formula	space group	system	lab value	theory	remark	result
cubic Cs2 Er1 F6 Na1	Fm-3m, no. 225	-	-	HSE06	4f levels left out	calculated band gap 9.30 eV
hexagonal Ag1 Cd3 F20 Hf3	P6₃/m, no. 176	-	-	r2SCAN	-	energy above hull 4 meV/atom; cohesive energy 4.82 eV/atom; density 5.61 g/cm³
NpBPO	Pmc21	-	-	r2SCAN	-	nearest neighbours (B–O) 1.37 Å; nearest neighbours (B–P) 1.96 Å; nearest neighbours (Np–O) 2.35 Å
Ba2Mn2OSe2F2	I4/mmm	-	-	r2SCAN	-	field gradient Vzz (Se) 0.43 ×10²¹ V/m²; field gradient's asymmetry (Se) 0.00; field gradient Vzz (F) 0.93 ×10²¹ V/m²; field gradient's asymmetry (F) 0.00
monoclinic Ir1 Se1 Te2 Y4	P2/m, no. 10	193Ir Mössbauer effect	-	r²SCAN+rVV10	-	isomer shift against Ir metal (Ir) 3.22 mm/s
cubic Cs1 O6 Te2	Fd-3m, no. 227	-	-	r2SCAN	-	mean Bader basin volume (Cs) 35.9 Å³; mean Bader basin volume (Te) 9.5 Å³; mean Bader basin volume (O) 14.6 Å³
ZnRhF5	C2/c	-	-	r2SCAN	-	nearest neighbours (Zn–F) 1.91 Å; nearest neighbours (Rh–F) 1.97 Å
MgMoF6	C2/m	-	-	r²SCAN+U+rVV10 shifted to the HSE06 gap	-	refractive index at 589 nm (along b) 1.56; refractive index at 589 nm (at 37° from c) 1.61; refractive index at 589 nm (at 49° from a) 1.64
orthorhombic Ni2 Si3 W1	Pmc2₁, no. 26	-	-	r2SCAN	-	shear modulus 117 GPa; Young's modulus 293 GPa; Poisson ratio 0.26; density 8.33 g/cm³; hydrostatic bulk modulus 197 GPa; universal anisotropy index 0.37
hexagonal Ag1 O2 Sc1	P6₃/mmc, no. 194	-	Ag1 O2 Sc1 (R-3m): optical gap = 3.8 eV (powder, diffuse reflectance)	r2SCAN	-	r2SCAN gap without the coupling 2.56 eV
Zn2WMoN4	P-6m2	-	-	r2SCAN	-	gap slope with pressure 12.7 meV/GPa; calculated gap slope with log volume -3.59 eV; calculated least direct gap slope with log volume -3.69 eV; hydrostatic bulk modulus 282 GPa
tetragonal La2 Pt1 Rh3 Sn4	P-4m2, no. 115	-	-	r2SCAN	-	energy of formation -0.83 eV per atom
tetragonal Ca4 Ga5 Sc1	P4/mmm, no. 123	-	-	r2SCAN	-	states at the Fermi level 0.42 per eV per atom
tetragonal F6 K2 Na1 Pd1	I4/mmm, no. 139	-	-	HSE06	-	sizes of the largest moments within atomic spheres (Pd) 0.61 μB; sizes of the largest moments within atomic spheres (F) 0.12 μB
NaPuTeSe	R3m	-	-	r²SCAN+rVV10	-	electron density of states mass 14 m_e; effective density of conduction states at 300 K 1.3e+21 per cm³; distance to the next conduction band of its spin 0.00 eV; distance to the conduction bottom of the other spin 1.21 eV; hole mass 0.71 m_e; hole density of states mass 0.90 m_e
Ca3Ga2N4	C2/m	-	-	r2SCAN	-	gap slope with pressure 15.7 meV/GPa; calculated gap slope with log volume -1.70 eV; calculated least direct gap slope with log volume -1.70 eV; hydrostatic bulk modulus 109 GPa